We ran PET-OMat-S+D3(BJ) (machine-learned potential) on GaAl6PAs6 [Imm2] (+3% shear strain between [010] and [100]) and found that its strain energy is 1.824 meV atom⁻¹ and its τ_shear is 0.837 GPa.
We ran GGA-PBEsol on B4Fe3Pt [Pm] (on the lattice of Fe3CoB4) and found that its electronic DOS in a window of about ±0.2 eV centered on the Fermi energy is 0.697 states/eV per atom, its spin polarisation in the vicinity of the Fermi level is -71.93 % and its highest spin magnetic moment among all atomic sites is 1.164 Bohr magnetons.
When GeO6Si2 [C2] (+2% biaxial strain in the (001) plane) is calculated with rigid-ion Morse (force field), the atomic volume is 14.3 Å³/atom.
As measured, unstrained ZnSe (F-43m) has a shear modulus of 29.1 GPa and a Young's modulus of 70.9 GPa. We ran GGA-PBE on ZnSe (zinc selenide) [P63mc] (on the lattice of ZnS) and found that its arithmetic mean of the Voigt and Reuss shear moduli is 22.34 GPa, its Hill-averaged Young's modulus is 62.72 GPa, its second-order elastic constant C11 is 138.4 GPa, its second-order elastic constant C12 is 99.00 GPa and its second-order elastic constant C13 is 83.20 GPa.